Calculated properties

* Sc2Hf3N6 (C2/m): r²SCAN cell volume per atom 13 Å³ per atom
* Cd1 In1 Sb1 Te1 (R3m, #160): HSE06+D3 cell volume per atom 33 Å³ per atom
* B1 CrN: r2SCAN+rVV10 cell volume per atom 9 Å³ per atom [observed: volume = 8.92 Å³/atom (diffraction)]
* Ir2 Na1 Ni8 Si2 Sr6 Zn3 (P-3m1, #164): r2SCAN+rVV10 cell volume per atom 22 Å³ per atom
* Ag2 Ba2 Nd1 (P4/mbm, #127): GGA-PBEsol cell volume per atom 33 Å³ per atom
* Bi16 Cr1 Gd1 Ge14 Te48 (P31m, #157): r2SCAN+rVV10 cell volume per atom 34 Å³ per atom
* Ge1 Sb4 Te4 (P-3m1, #164): r2SCAN+D4 cell volume per atom 31 Å³ per atom
* ThZnAsN (P4/nmm): r2SCANh cell volume per atom 19 Å³ per atom
* Bi1 O3 Sc1 (Pca21, #29): r²SCAN cell volume per atom 14 Å³ per atom [observed: Bi1 O3 Sc1 (C2): volume = 13.73 Å³/atom (diffraction)]
* Pt3Ag5Ga (P-3m1): r²SCAN cell volume per atom 17 Å³ per atom
* Ag1 Te2 Y1 (P-421m, #113): r2SCAN+rVV10 cell volume per atom 29 Å³ per atom
* Cd1 Ga1 N1 O1 (Pca21, #29): r²SCAN cell volume per atom 13 Å³ per atom
* Pd1 Se2 Zn1 (P42/mmc, #131): r²SCAN cell volume per atom 22 Å³ per atom
* Cd26 F1 Rb1 S26 (Fm-3m, #225): r2SCANh cell volume per atom 20 Å³ per atom
* beta-Cd3TeO6: HSE06 cell volume per atom 14 Å³ per atom
* Mg7 Mn2 O10 (C2, #5): HSE06 cell volume per atom 10 Å³ per atom
* Ag14 Al1 Sn1 (Amm2, #38): r²SCAN cell volume per atom 18 Å³ per atom
* Cu3PS4 (Pmn21): r²SCAN cell volume per atom 17 Å³ per atom [observed: volume = 17.52 Å³/atom (diffraction)]
* La3 Mg1 N1 (Pm-3m, #221): r2SCAN+rVV10 cell volume per atom 28 Å³ per atom
* Cs2 Li4 Na1 Sb1 Te2 (P4/nmm, #129): HSE06+D3 cell volume per atom 26 Å³ per atom
* Cu1 Ga1 I4 (I-4, #82): HSE06 cell volume per atom 40 Å³ per atom [observed: volume = 35.91 Å³/atom (diffraction)]
* Lu2 Pt1 Si3 (P6/mmm, #191): r²SCAN cell volume per atom 18 Å³ per atom
* Al2 Dy5 Lu3 Os2 (F-43m, #216): r²SCAN cell volume per atom 25 Å³ per atom
* Ba3 In2 O6 (I4/mmm, #139): HSE06 cell volume per atom 17 Å³ per atom [observed: volume = 17.29 Å³/atom (diffraction)]